The (11-20) surface of AgInSe2 (P3m1) (4.3 Å film) was studied in PBEsol, where its electron affinity equals 3.9 eV.
Te_Cd (q = 0) (site 4 of 4) in monoclinic MgCd4Se2Te3 (No. 8) (30-atom cell, from the pure elements) was studied in PET-OMat-S (machine-learned potential), where its E_form equals 2.2 eV.
Vac_W (q = 0) in cubic Ta2WRu (No. 225) (32-atom cell) was studied in HSE06, where its electronic DOS in a window of about ±0.4 eV centered on the Fermi energy equals 0.232 states/eV per atom.
monoclinic In8P2SnAs5 (No. 3) (middle pair) was studied in LDA (remark: doubtful: it includes the strain energy of another functional's geometry), where its pair interaction energy (negative = attractive) equals -0.048 eV.
Within SevenNet-0 (machine-learned potential), trigonal Zr2TaC2N (No. 156) is found to have a ΔH_f of -1.0 eV per atom.
Within PBEsol, orthorhombic HfTiSiGeO8 (No. 44) is found to have a calculated electronic band gap of 1.6 eV.
tetragonal Co2ZrGe2 (No. 139) was studied in LDA, where its electronic DOS in a window of about ±0.2 eV centered on the Fermi energy equals 0.672 states/eV per atom.
Within PBEsol, tetragonal K2TiBrCl5 (No. 107) (remark: doubtful) is found to have an electron effective mass m* of 2.03 m_e.
Mg_Bi in rhombohedral SrPd2Bi (No. 166) (1 in 8) was studied in HSE12 (remark: doubtful), where its electronic DOS in a window of about ±0.4 eV centered on the Fermi energy equals 0.319 states/eV per atom.
monoclinic RhPt2Al4 (No. 12) was studied in SG4, where its cell volume per atom equals 15 Å³/atom.
Within HSE06, Al_Ga in tetragonal WRu2Ga (No. 123) (1 in 8) is found to have an electronic DOS in a window of about ±0.4 eV centered on the Fermi energy of 0.440 states/eV per atom.
Within r2SCAN+D3(BJ)-ATM, tetragonal AlAsS4 (No. 82) (remark: doubtful) is found to have a directionally averaged hole effective mass (harmonic mean) of 1.252 m_e.
A neutral Li vacancy in LiMgN (F-43m) (48-atom cell) was studied in PBEsol, where its calculated max. energy gap near E_F equals 2.402 eV and its calculated HOMO-LUMO gap equals 0.000 eV. Experimentally, undoped LiMgN (alloy, Fm-3m) has a band gap of 3.2 eV (photoacoustic spectroscopy).
the (101) tetragonal NaReO4 surface (No. 88) (9.8 Å film) was studied in HSE06@PBE, where its ionization potential equals 8.2 eV.
orthorhombic Hf3Co2Cu2Au (No. 40) was studied in TM, where its electronic DOS in a window of about ±0.4 eV centered on the Fermi energy equals 0.705 states/eV per atom.
Within PET-OMAD-S (machine-learned potential), rhombohedral Pd3Tl2Se2 (No. 166) is found to have an arithmetic mean of the Voigt and Reuss shear moduli of 19.93 GPa, an E_VRH of 53.99 GPa, a C11 of 93.64 GPa, a C12 of 61.29 GPa, a C13 of 42.58 GPa and a C33 of 83.13 GPa.